Within B3LYP, AgCuSb2Se4 (space group Pmn21, orthorhombic) (on the lattice of CuAgSb2S4) is found to have a calculated minimum direct band gap of 1.810 eV. Within SevenNet-l3i5 (machine-learned potential), Ti3GeO (space group Cmcm, orthorhombic) (remark: without LO-TO splitting) is found to have a highest-frequency Γ mode without LO–TO splitting of 437 1/cm. NiPt2Fe (space group I4/mmm, tetragonal) was studied in PET-OMat-S (machine-learned potential), where its bulk modulus K equals 196 GPa. Within rMS-RPBEl, Al2NiCuCo4 (space group Cmmm, orthorhombic) is found to have a magnetization M of 0.73 μB per atom. Within SevenNet-l3i5 (machine-learned potential), In4CuCo2Ti4 (space group P2/m, monoclinic) is found to have a mean atomic volume of 17.5 Å^3/atom. Within SevenNet-0 (machine-learned potential), Ta3Nb4 (space group R3m) is found to have a formation energy of -0.01 eV/atom. TiRuAl3 (space group P3m1) was studied in r2SCAN, where its reflectivity at 589 nm equals 46.93 %, its refractive index at 589 nm equals 3.240, its 589 nm extinction coefficient equals 2.538, its refractive index at 193 nm equals 1.660 and its 193 nm extinction coefficient equals 2.447. V2SrBa3O8 (space group Amm2, orthorhombic) was studied in SevenNet-0 (machine-learned potential), where its mean atomic volume equals 15.4 Å^3/atom. Within MN15-L, InSc2S (space group R-3m, rhombohedral) is found to have a density of states N(E) averaged over approximately EF ± 0.2 eV of 0.470 states/eV per atom and a ⟨vF⟩ of 4.302 10⁵ m/s. In experiments on C10H24Cu2N4O8 (P-1) at ambient pressure, the volume is 8.57 Å³/atom (123 K, diffraction). Within rVV10, C10H24Cu2N4O8 (space group P-1, triclinic) (at 2 GPa) (remark: not the ground state; doubtful) is found to have a mean atomic volume of 7.8 Å^3/atom. Mg2HfZrIr2Ga2 (space group P-4m2) was studied in revTPSS (remark: doubtful: it includes the strain energy of another functional's geometry), where its formation energy equals -0.50 eV/atom. Pd3Ni3GeSi5 (space group P4mm) was studied in HSE06, where its mean atomic volume equals 13.0 Å^3/atom. Within r2SCAN+rVV10, Re2SSeTe2 (space group R3m) is found to have a formation energy of -0.02 eV/atom. CuH2OCl (space group Pmma, orthorhombic) was studied in PBEsol, where its density equals 3.512 g/cm^3, its nearest-neighbor distance averaged over all atoms equals 1.406 Å, its a equals 5.641 Å, its unit cell dimension b equals 4.120 Å, its c-axis length equals 4.760 Å and its average distance from the Cu site to its 2 nearest neighbors equals 1.994 Å. Within HSE06, PtAs2O2 (space group R-3m, rhombohedral) is found to have a calculated band-gap energy of 0.00 eV. L12-ordered PtFe3 (+3% uniaxial strain along [110]) was studied in r2SCAN (remark: doubtful), where its total energy per atom referenced to zero strain equals -17.17 meV per atom. Al2Sr3Ge2 (space group Immm, orthorhombic) was studied in OFR2, where its density of states N(E) averaged over approximately EF ± 0.2 eV equals 0.276 states/eV per atom. Within PBEsol, Pd2Ir2Co (space group I4/mmm, tetragonal) is found to have a mean atomic volume of 13.5 Å^3/atom. Within PBEsol, AgKCl3 (space group C2/c, monoclinic) (remark: doubtful: two programs disagree under PBEsol) is found to have a reflectivity at 589 nm of 10.09 %. Within r2SCAN+D3(BJ), CsMg2Zn2As3 (space group Pmmm) is found to have a calculated band-gap energy of 1.12 eV. Ni3Co4Pt (space group Pmm2, orthorhombic) (-2% biaxial strain in the (010) plane) was studied in PBEsol, where its a equals 2.474 Å, its unit cell dimension b equals 3.588 Å, its c-axis length equals 9.826 Å, its density equals 11.55 g/cm^3, its nearest-neighbor distance averaged over all atoms equals 2.377 Å and its shortest Pt–neighbor distance in the first coordination shell equals 2.474 Å. Within PET-OMat-S (machine-learned potential), In4Sc2Ca (space group I4/mmm, tetragonal) is found to have a minimum optical phonon frequency ω_min at the Γ point (imaginary modes negative) of 67.58 1/cm. Experimentally, unstrained MoS2 (R3m) has a volume of 17.68 Å³/atom (diffraction). Within HSE06+D3, MoS2 (space group P-6m2, hexagonal) (+1.5% biaxial strain in the (0001) plane) is found to have a mean atomic volume of 18.6 Å^3/atom. Within HISS, C6N6O3 (space group P21, monoclinic) (remark: doubtful) is found to have a hole eff. mass (directional harmonic avg.) of 4.714 m_e.